Calculated properties

| crystal | space group | case | functional | remark | result | observed |
|---|---|---|---|---|---|---|
| gamma-InSe | - | ε_[0001] = +2%, uniaxial | PBE0@PBE | - | calculated minimum direct energy gap 1.339 eV | unstrained InSe (rhombohedral, R3m): smallest direct gap = 1.35 eV |
| magnesium cadmium zinc oxide (MgCd$_{2}$ZnO$_{4}$) | P3m1, #156 | - | DFT (PBE) | - | electron band mass 0.11 m_e | - |
| hafnium titanium carbide (HfTi$_{2}$C$_{3}$) | P$\bar{3}$m1, #164 | - | revTPSS | - | mean atomic volume 10.9 Å^3/atom | - |
| GeSe | - | atomically thin sheet | DFT (PBEsol) | - | VBM depth below vacuum 4.31 eV | - |
| LiPb | Fdd2 | - | DFT (PBEsol) | doubtful | relative energy E$_{rel}$ (reference: P$\bar{6}$m2 ordering) -0.465 meV atom⁻¹ | - |
| hafnium zirconium oxide (Hf$_{3}$ZrO$_{8}$) | I$\bar{4}$2m, #121 | ε_[001] = -2%, uniaxial | DFT (PBEsol) | - | average transverse strain 0.233 % | - |
| Fe-Au-Ni compound FeAuNi$_{2}$ | R$\bar{3}$m, #166 | - | DFT (PBE) | - | magnetic moment 1.00 μ_B/atom | - |
| NbMoS$_{3}$Se | - | atomically thin sheet, uniaxial Δa/a$_{0}$ = +0.75%, with a the shortest lattice vector | rev-vdW-DF2 | - | density of states within about 0.2 eV of the Fermi energy 0.469 states/eV per atom | - |
| bismuth telluride (Bi$_{2}$Te$_{3}$) | R$\bar{3}$m, #166 | +1.5% (0001) biaxial strain | PET-OMat-S+D3(BJ) (machine-learned potential) | - | mean atomic volume 34.3 Å^3/atom | unstrained Bi2Te3 (R-3m): volume = 33.95 Å³/atom (diffraction) |
| SnHfSi$_{2}$O$_{8}$ | Pmmm, #47 | - | DFT (PBE) | - | calculated density 6.327 g/cc; average distance from each atom to its closest neighbor 1.900 Å; cell length a 2.974 Å; lattice parameter b 6.459 Å; c-axis length 6.576 Å; mean bond length between the Hf site and its 6 nearest neighbours 2.023 Å | - |
| LaPbAlTiO$_{6}$ | P4/nmm, #129 | - | AM05 | doubtful: it includes the strain energy of another functional's geometry | relative energy E$_{rel}$ (reference: F$\bar{4}$3m ordering) 5.601 meV atom⁻¹ | - |
| tungsten molybdenum telluride (WMoTe$_{4}$) | P$\bar{3}$m1, #164 | - | rev-vdW-DF2 | - | E$_{form}$ -0.15 eV atom⁻¹ | - |